Simulation summary

formula & symmetry & system & experimental value & theory & remark & volume [Å³/atom] \\
\hline
CuGaTi2S6 & No. 146 & - & - & MACE-MPA-0 (machine-learned potential) & - & 18.2 \\
CdZn5 & Cmmm & - & - & r2SCAN meta-GGA & - & 15.7 \\
CsAcTe2 & No. 194 & - & - & HSEsol & - & 44.6 \\
C4H21NO6 & No. 11 & - & volume 8.44 Å³/atom (190 K, diffraction) & rVV10 & doubtful: the cell isn't fully relaxed & 7.8 \\
Cs2AuH5 & I4mm & -2% biaxial strain in the (001) plane & - & DFT (PBEsol) & - & 21.7 \\
Ti3Te4 & No. 12 & 1.5 GPa & - & GAM & - & 24.3 \\
SnGe4SSe4 & No. 160 & - & - & rev-vdW-DF2 & - & 23.4 \\
HfZr3Ti3Sn & P3m1 & - & - & PET-MAD-S 1.6 (machine-learned potential) & - & 20.6 \\
W2CoCuAl4 & No. 166 & - & - & DFT (PBEsol) & - & 13.7 \\
MnFeGeO4 & No. 74 & - & - & PBE+U & - & 11.6 \\
CuCdGe2As4 & No. 82 & - & - & PET-MAD-S 1.6 (machine-learned potential) & - & 23.2 \\
Ag2Al2S3Te & C2 & +1.6% uniaxial strain along [001] & - & DFT (PBEsol) & - & 22.7 \\
In3S4 & No. 12 & - & In3S4 (Fd-3m): volume 22.02 Å³/atom (diffraction) & DFT (PBEsol) & - & 22.7 \\
dolomite CaMgC2O6 & R-3 & - & volume 10.69 Å³/atom (diffraction) & DFT (PBEsol) & - & 10.6 \\
Ba2Hf2ZrO8 & No. 12 & - & - & MACE-MPA-0 (machine-learned potential) & - & 16.9 \\
Ti4InN2S & No. 187 & biaxially strained by +1.2% in the (11-20) plane & - & DFT (PBEsol) & - & 13.1 \\